Computed values

Within PBE, hcp Ni is found to have an atomic volume of 10.9 Å³ per atom. In the lab, Ni (Fm-3m) shows a volume of 10.94 Å³/atom (293 K, diffraction).
Within PET-OMAD-S+D3(BJ) (machine-learned potential), BaPbTi2O6 (space group Amm2) (-1.5% biaxial strain in the (001) plane) is found to have an atomic volume of 12.0 Å³ per atom.
ZrTeSe4 (space group Cmmm) (at 1.5 GPa) was studied in PET-OMat-S (machine-learned potential), where its atomic volume equals 28.0 Å³ per atom.
rhombohedral ZrNb4C2N3 (space group R3m) (+1.6% biaxial strain in the (0001) plane) was studied in PBEsol, where its atomic volume equals 11.2 Å³ per atom.